Simulation summary

Task: estimate the DFT-PBE result for Ba2O3Pd (Immm).
Answer: length of lattice vector a 3.884 Å, lattice parameter b 4.151 Å, lattice constant c 13.44 Å, ρ 6.577 g/cm^3, mean nearest-neighbour distance 2.281 Å and shortest interatomic contact 2.076 Å
Experimentally, it has a = 3.836, b = 4.08, c = 13.335 Å (diffraction, on the paper's own axes).